First-principles data

- α-diniobium carbide(100) [Pnma, no. 62], t_film = 10.9 Å: optB88-vdW (remark: doubtful: it includes the strain energy of another functional's geometry) E_surf 3.22 J/m²
- rhombohedral Pb4Se4SnTe(11-20) [R3m, no. 160], t_film = 4.3 Å: hybrid DFT (HSE06) ionization potential (IP) 5.00 eV
- hcp cadmium(0001), t_film = 13.2 Å: DFT (PBEsol) work function 3.76 eV; vs measured: Cd (hcp (A3), P63/mmc): work function 4.04 eV (photoelectric)
- tetragonal CaISbSr(110) [P4/mmm, no. 123], t_film = 9.9 Å: PBE+D3(BJ) CBM depth below vacuum 3.05 eV
- orthorhombic GaNi2Sb [Pmn21, no. 31]: DFT (PBE) average DOS within approximately ±0.2 eV of the Fermi level 0.312 states/eV per atom
- cubic lead(II) fluoride(111), t_film = 13.8 Å: hybrid DFT (HSE06) calculated band gap E_g 5.66 eV; vs measured: bulk PbF2 (Fm-3m): band gap 5.84 eV (298 K, reflectance)
- Tl2CdGeTe4 [I-42m], (100) surface, 8.3 Å film: DFT (PBEsol) calculated band gap E_g 0.92 eV
- rhombohedral BiS4SbSn [R3m, no. 160], two-dimensional (2D) nanosheet, 2 layers thick: rev-vdW-DF2 calculated minimum direct energy gap 0.587 eV
- Ga3AlAs4 [P3m1], (11-20) surface, 6.1 Å film: DFT (PBE) ionization potential (IP) 5.35 eV
- Al4PAs3 [R3m], Sn substituting for Al (site 1 of 4), under +3% of biaxial strain in the (0001) plane ({111} on the underlying cubic axes), 1 in 16: mBJ (remark: doubtful: the moment doesn't fit the electron count, so bands are partly filled on this k-mesh) total magnetic moment per cell 0.756 μB, largest single-site spin moment (m_max) 0.132 μB
- ellisite (Tl3AsS3) [R3m]: DFT (PBE) calculated band gap E_g 1.24 eV
- monoclinic GeO6Si2 [C2, no. 5], neutral germanium vacancy defect (Vac_Ge), relative to the pure elements, supercell of 36 atoms: DFT (PBEsol) defect formation enthalpy ΔH_f 12.96 eV
- orthorhombic ordered Sn0.5Si0.5O2 [Pmn21, no. 31]: SevenNet-l3i5 (machine-learned potential) ΔE_f -1.98 eV/atom
- Sb, (11-20) film, about 11 Å thick, with Bi for the outermost Sb: DFT (PBE) work function 3.98 eV
- TiN [P63/mmc], Cl substituting for N, 1 in 18: DFT (PBEsol) substitutional energy 4.12 eV
- trigonal ordered InSe0.75S0.25 [P3m1, no. 156], bismuth substitutional on selenium (Bi_Se) (site 1 of 3), 1/12 substitution: PET-OMat-S+D3(BJ) (machine-learned potential) substitutional energy 1.97 eV
- rhombohedral AgAsBiCl [R3m, no. 160], two-dimensional (2D) nanosheet, 1-layer: HSE06@PBE (remark: doubtful) CBM depth below vacuum 3.43 eV
- delta-MoN [P63mc], In substituting for Mo (site 2 of 2), 1 in 16: DFT-LDA average DOS within approximately ±0.4 eV of the Fermi level 0.444 states/eV per atom
- CrNbC2 [R-3m], neutral O interstitial, 28-atom cell: DFT (PBE) average DOS within approximately ±0.4 eV of the Fermi level 0.522 states/eV per atom, spin polarisation in the vicinity of the Fermi level 25.43 %, total magnetic moment per cell 9.702 μB, largest single-site spin moment (m_max) 1.641 μB
- hexagonal Co4TaW [P-6m2, no. 187]: PET-OMat-S (machine-learned potential) ΔE_f -0.11 eV/atom
- rhombohedral scandia(0001) [R-3c, no. 167], t_film = 7.2 Å: hybrid DFT (HSE06) ionization potential (IP) 9.45 eV
- L12 Co3Ti(111), t_film = 4.1 Å: DFT (PBEsol) (remark: doubtful) E_surf 2.59 J/m²
- InGaO3 [R-3], (0001) surface, 18.8 Å film: PBE0@PBE ionization potential (IP) 7.87 eV
- trigonal IKMgNiO6(11-20) [P312, no. 149], t_film = 10.4 Å: DFT (PBEsol) (remark: doubtful) largest single-site spin moment (m_max) 0.706 μB